{"compound": "vacancy-ordered double perovskite Cs2HfCl6", "method": "GGA-PBEsol", "cell volume per atom [A^3/atom]": 30.8}
{"compound": "monoclinic Sn3Ge3Se3STe2", "space_group": "#8", "method": "PET-OMAD-S (machine-learned potential)", "cell volume per atom [A^3/atom]": 25.4}
{"compound": "SrAgPt2Sn", "space_group": "I-4m2", "method": "DFT-LDA", "cell volume per atom [A^3/atom]": 21.2}
{"compound": "rhombohedral MnSiO3", "space_group": "#148", "system": "under biaxial strain of -0.8% in the (0001) plane", "method": "HSE", "cell volume per atom [A^3/atom]": 9.3, "experiment": "unstrained MnSiO3 (P-1): volume 11.60 Å³/atom (diffraction)"}
{"compound": "cubic aluminum gallium nitride (AlGa3N4)", "space_group": "#221", "method": "GGA-PBEsol", "cell volume per atom [A^3/atom]": 9.1}
{"compound": "monoclinic W3MoS4O4", "space_group": "#6", "method": "r²SCAN+D3(BJ)", "cell volume per atom [A^3/atom]": 14.6}
{"compound": "SrMgGa2Al", "space_group": "I-4m2", "method": "r²SCAN", "cell volume per atom [A^3/atom]": 22.2}
{"compound": "TiIr2In", "space_group": "I4/mmm", "method": "PET-OMAD-S (machine-learned potential)", "cell volume per atom [A^3/atom]": 15.4}